Simulation summary

## amorphous In-Ga-Zn oxide (In:Ga:Zn = 1:1:2), O atom (bonded to 2 In and 2 Zn; 3.18 Å from the defect) at interstitial H (charge -1; as a hydroxyl; nearest metals Zn at 2.4 Å, Ga at 2.6 Å, Ga at 2.7 Å, Zn at 3.0 Å and Ga at 3.0 Å)
LAK on r2SCAN geometries results
remark: such values missed their lab check; a learned potential made the glass; metals trap two of the electrons, and in HSE06 such forms are almost never as stable as charge +1; the sign means little, as η is near 1
quadrupole coupling C_Q of ¹⁷O: -2.09 MHz

## the second transition state in the aqueous cleavage of the Si-C bond of Si(OH)3-C≡CH (a cluster model of a low-k film, as made or after a plasma) by OH⁻, 3 further explicit waters, etchant at 1 mol/L, associative path; at this point: Si-C breaks and H transfer
ωB97M-V/SMD//B3LYP-D4 results
Si-C Wiberg bond order (bond to the leaving group): 0.25
intrinsic atomic orbital charge on the central Si: 1.87 e
intrinsic atomic orbital charge on the leaving C: -0.55 e

## N_O in amorphous In-Ga-Zn-O (In:Ga:Zn = 2:3:1), parent site O, CN = 4: Ga (1.98 Å), In (2.14, 2.20, 2.28 Å)
HSE06 (relaxed in HSE06) results
remark: a learned potential made the glass; not checked against measurements, and a related check on crystals missed; the RPA puts such levels lower in energy; one site in one model
transition level below conduction band (+1/-1): 0.87 eV

## hydrolytic Si–N scission by the acid H$_3$O⁺(aq) in a SiF$_3$-NH$_2$ cluster representing silicon nitride, extra explicit waters: 3, etchant: 1 M, mechanism: associative
PBE0-D3(BJ)/SMD//B3LYP-D4 results
remark: this method missed its lab check; in ωB97M-V/SMD it lies below a neighboring minimum, so is no barrier from that side; probably too high, as the hydronium must stay beside the bond
Gibbs energy of the second transition state relative to the separated reactants (H transfer, 25 °C): 28.1 kJ/mol

## H at the Σ13 (320)[001] symmetric tilt grain boundary in fcc Cu, one solute atom per 0.69 nm²
RPBE results
remark: the same calculation in r2SCAN missed its lab check
segregation energy from an interstitial site in bulk Cu (negative if bound) (most stable site): -0.19 eV

## gas-phase ion-pair formation e⁻ + GaMe2(OH) → GaMe(OH)⁺ + CH3⁻ + e⁻
r2SCAN-D4//ωB97X-D3(BJ) results
remark: not checked against measurements
thermochemical threshold energy at 0 K: 9.87 eV

## F on O's site in amorphous InGaZnO4 (cooled at 270 K/ps), charge +1, as a fluoride ion, with F bonded to Ga at 1.88 Å, Zn at 2.10 Å, In at 2.21 Å
r2SCAN meta-GGA results
remark: a learned potential made the glass
highest harmonic wavenumber of the defect's atoms, with the host held: 500 cm-1
Bader charge of that F: -0.79 e

## CrB-type HfAl (Cmcm), axes a < c < b
r2SCAN meta-GGA results
lattice constant a: 3.250 Å
lattice constant b: 10.820 Å
lattice constant c: 4.271 Å
observed: a = 3.253, b = 10.822, c = 4.28 Å (on the paper's own axes)